First-principles data

zincblende barium sulfide by PET-MAD-S 1.6+D3(BJ) (machine-learned potential) -> volume 42.5 Å³/atom [experiment: BaS (Fm-3m): volume 32.58 Å³/atom (diffraction)]
B2 AuMg, at 15 GPa by AM05 -> volume 15.4 Å³/atom [experiment: AuMg (Pm-3m) at ambient pressure: volume 17.31 Å³/atom (diffraction)]
ordered Sn0.125Ge0.125Si0.75 [R3m] by PBEsol -> volume 21.9 Å³/atom
ordered Ta1.5Nb1.5Si2 [Amm2] by r2SCAN -> volume 15.8 Å³/atom
NbZrBa2O6 [P4/mmm] by MACE-MPA-0 (machine-learned potential) -> volume 14.9 Å³/atom
Zn3Cr2Li3 [P4mm], +1.5% biaxial strain in the (001) plane by SevenNet-l3i5 (machine-learned potential) (remark: doubtful: it relaxed to a cell whose proportions differ from the given one's by over 8%) -> volume 15.4 Å³/atom
beta-AlGaO3 by PET-OMAD-S (machine-learned potential) -> volume 10.1 Å³/atom
Co2IrSi6 [Immm] by PET-OMat-S (machine-learned potential) -> volume 13.8 Å³/atom
C15 ZrZn2 [Fd-3m] by r2SCAN -> volume 16.5 Å³/atom [experiment: volume 16.86 Å³/atom (diffraction)]
SnPbSTe [Pmm2], +3% biaxial strain in the (001) plane by r2SCAN -> volume 32.5 Å³/atom
AuRhGe2 [Pmn2_1] by PET-OMAD-S (machine-learned potential) -> volume 16.2 Å³/atom
InGa5N6 [R3] by SevenNet-0 (machine-learned potential) -> volume 12.4 Å³/atom